{"compound": "GaAl2N3", "space_group": "#119", "method": "HSE06+BSE", "refractive index at 589 nm with excitons": 2.308, "measured": "GaAl2N3 (alloy, P63mc): refractive index 2.176 (film, in the basal plane, prism coupling at 632.8 nm)"}
{"compound": "PtAuIn2", "space_group": "P-3m1", "method": "HSE06", "bulk modulus [GPa]": 100}
{"compound": "Cd3Ga3Sb3SeS2", "space_group": "#8", "method": "PBEsol", "remark": "doubtful: it relaxed to a cell whose proportions differ from the given one's by over 8%", "shear modulus (Hill average) [GPa]": 24.12, "Young's modulus (Hill average) [GPa]": 62.91, "highest zone-centre vibration of the computed cell [cm⁻¹]": 299.7, "energy of mixing from CdGaSbSe and CdGaSbS in the R3m structure [meV/atom]": -0.287, "Poisson's ratio (Hill average)": 0.304, "longitudinal speed of sound in a polycrystal [km/s]": 3.995}
{"compound": "Yb2BiTe", "space_group": "#166", "method": "r2SCAN", "remark": "doubtful: it relaxed to a cell whose proportions differ from the given one's by over 8%; without LO-TO splitting", "highest zone-center phonon [cm⁻¹]": 122}
{"compound": "LuTi2InC", "space_group": "#123", "system": "same cell size and shape as ScTi2InC", "method": "r2SCAN", "density of states within about 0.2 eV of the Fermi level [states/eV per atom]": 0.602}
{"compound": "body-centered cubic molybdenum", "system": "-3% strain applied along the [001] axis", "method": "AM05", "resistivity times mean free path, ρλ (in the basal plane) [10⁻¹⁶ Ω m²]": 5.754, "resistivity times mean free path, ρλ (along c) [10⁻¹⁶ Ω m²]": 5.550, "energy relative to the unstrained cell [meV/atom]": 20.11, "uniaxial stress, positive in tension [GPa]": -13.50}
{"compound": "Hf2MoAl3", "space_group": "#166", "method": "AM05", "formation energy [eV per atom]": -0.40}
{"compound": "CaAuZn2Sn", "space_group": "#107", "method": "SG4", "computed band gap [eV]": 0.00}
{"compound": "thortveitite-type indium digermanate", "space_group": "#12", "system": "(001) in-plane biaxial strain of +0.5%", "method": "HSE06", "computed smallest direct gap [eV]": 3.845, "measured": "unstrained In2Ge2O7 (C2/m): band gap 4.43 eV"}
{"compound": "cuprite red copper oxide", "system": "+3% (111) biaxial strain, out-of-plane dimension fixed", "method": "PET-MAD-S 1.6 (machine-learned potential)", "energy relative to the unstrained cell [meV/atom]": 17.57, "mean in-plane stress, positive in tension [GPa]": 6.939}
{"compound": "TiW3B4", "space_group": "#25", "method": "HISS", "density of states within about 0.2 eV of the Fermi level [states/eV per atom]": 0.249}
{"compound": "B2 MnPd", "space_group": "#221", "method": "r2SCAN", "remark": "not the ground state; without LO-TO splitting", "highest zone-center phonon [cm⁻¹]": 204}